First-principles data

## AsCd₂Cl (P3m1)
PET-OMat-S (machine-learned potential) results
remark: without LO-TO splitting
ω_max(Γ): 202 cm^-1

## Hf₂MoO₈Ti (P4̄m2)
PET-OMat-S (machine-learned potential) results
remark: without LO-TO splitting
ω_max(Γ): 665 cm^-1

## GaPSZn (R3m), ε_biax = -0.5% in the (0001) plane
DFT-PBEsol results
remark: without LO-TO splitting
ω_max(Γ): 376 cm^-1

## cubic perovskite lead titanium oxide
PBE+rVV10L results
remark: without LO-TO splitting
ω_max(Γ): 474 cm^-1
lab value: PbTiO3 (tetragonal, P4mm): highest zone-centre phonon 794 cm⁻¹ (single crystal, A1(LO3) mode, Raman)

## B4 magnesia, +2.25% (0001) biaxial strain, out-of-plane dimension fixed
DFT-PBE results
remark: without LO-TO splitting
ω_max(Γ): 500 cm^-1
lab value: unstrained MgO (rocksalt, Fm-3m): highest zone-centre phonon 396 cm⁻¹ (single crystal, 300 K, infrared spectroscopic ellipsometry)

## TaW3 (Fm-3m)
EAM (force field) results
remark: without LO-TO splitting
ω_max(Γ): 190 cm^-1

## platinum dialuminide (Fm3̄m), in the PtIn₂ lattice
DFT-PBE results
remark: without LO-TO splitting
ω_max(Γ): 156 cm^-1

## GeW (P6̄m2)
PET-OMat-S (machine-learned potential) results
remark: without LO-TO splitting
ω_max(Γ): 278 cm^-1

## MgO₂Zn (P4/mmm), ε_biax = +3% in the (001) plane
LAK results
remark: doubtful; without LO-TO splitting
ω_max(Γ): 559 cm^-1

## hexagonal-diamond germanium (P6₃/mmc), -2.4% (101̄0) biaxial strain, out-of-plane dimension fixed
Tersoff (force field) results
remark: without LO-TO splitting
ω_max(Γ): 355 cm^-1
lab value: unstrained Ge (4-layer polytype, P63/mmc): highest zone-centre phonon 299 cm⁻¹ (powder, Raman)

## half-Heusler CoNbSb (F4̄3m), ε_biax = +0.8% in the (001) plane
DFT-PBEsol results
remark: without LO-TO splitting
ω_max(Γ): 228 cm^-1

## CoCuTi₂ (P4/mmm)
DFT-PBE results
remark: without LO-TO splitting
ω_max(Γ): 275 cm^-1

## AuZn (Pm-3m), on the lattice of MnZn
DFT-PBEsol results
remark: without LO-TO splitting
ω_max(Γ): 235 cm^-1

## zirconium monosilicide (Cmmm)
DFT-PBEsol results
remark: without LO-TO splitting
ω_max(Γ): 331 cm^-1

## Ga3AlN2P2 (Cmm2), +3.6% biaxial strain in the (001) plane, other dimensions held
DFT-PBEsol results
remark: without LO-TO splitting
ω_max(Γ): 482 cm^-1

## AlInP₂ (P3m1), ε_biax = -2% in the (112̄0) plane
DFT-PBEsol results
remark: without LO-TO splitting
ω_max(Γ): 428 cm^-1

## CN₄Nb₃Ta₂ (Cm)
PET-MAD-S 1.6 (machine-learned potential) results
remark: without LO-TO splitting
ω_max(Γ): 666 cm^-1

## trigonal tellurium (P3₁21)
DFT (LDA) results
remark: without LO-TO splitting
ω_max(Γ): 125 cm^-1
lab value: highest zone-centre phonon 141 cm⁻¹ (Raman at room temperature)

## AlCu (P6̄m2), ε_biax = +1.6% in the (0001) plane
DFT (LDA) results
remark: without LO-TO splitting
ω_max(Γ): 318 cm^-1

## CN₄Nb₅ (P6̄m2)
MACE-MPA-0 (machine-learned potential) results
remark: without LO-TO splitting
ω_max(Γ): 548 cm^-1

## Be₃Mg₃S₈Zn₂ (C2/m)
MACE-MPA-0+D3(BJ) (machine-learned potential) results
remark: without LO-TO splitting
ω_max(Γ): 679 cm^-1

## Sc3NbN4 (Pm-3m)
PET-OMAD-S (machine-learned potential) results
remark: without LO-TO splitting
ω_max(Γ): 554 cm^-1

## zinc-blende gallium(III) arsenide, ε_biax = +0.75% in the (110) plane
DFT (LDA) results
remark: without LO-TO splitting
ω_max(Γ): 270 cm^-1
lab value: unstrained GaAs (F-43m): highest zone-centre phonon 269 cm⁻¹ (far-infrared ellipsometry)

## Cu₃TaTi₂ (P3m1)
EAM (force field) results
remark: without LO-TO splitting
ω_max(Γ): 269 cm^-1

## TiO2 (P42/nmc), on the lattice of ZrO2
DFT-PBE results
remark: without LO-TO splitting
ω_max(Γ): 547 cm^-1
lab value: unstrained TiO2 (rutile, P42/mnm): highest zone-centre phonon 826 cm⁻¹ (Raman)

## Mg₃O₄Zn (P4̄3m), ε_biax = -0.5% in the (001) plane
DFT-PBE results
remark: without LO-TO splitting
ω_max(Γ): 522 cm^-1

## CdNa₂Sb₂Sr (Pmc2₁)
DFT-r2SCAN results
remark: without LO-TO splitting
ω_max(Γ): 191 cm^-1

## wurtzite CdS (P63mc), +3% biaxial strain in the (0001) plane
DFT-PBE results
remark: without LO-TO splitting
ω_max(Γ): 275 cm^-1
lab value: CdS (F-43m): highest zone-centre phonon 246 cm⁻¹ (film, 4.1 nm, 100 K, in situ resonant Raman)

## NdIrGe3 (I4mm)
PET-OMat-S (machine-learned potential) results
remark: without LO-TO splitting
ω_max(Γ): 254 cm^-1

## WC-type niobium mononitride (P6̄m2), +2% (0001) biaxial strain, out-of-plane dimension fixed
DFT-PBEsol results
remark: without LO-TO splitting
ω_max(Γ): 511 cm^-1

## 2H-tantalum(IV) sulfide
vdW-DF-C09 results
remark: without LO-TO splitting
ω_max(Γ): 400 cm^-1
lab value: highest zone-centre phonon 404 cm⁻¹ (2H, single crystal, 300 K, Raman spectroscopy)

## SbScSeTe₂, ultrathin sheet, in-plane ε_xx = ε_yy = +2%
DFT-PBEsol results
remark: without LO-TO splitting
ω_max(Γ): 240 cm^-1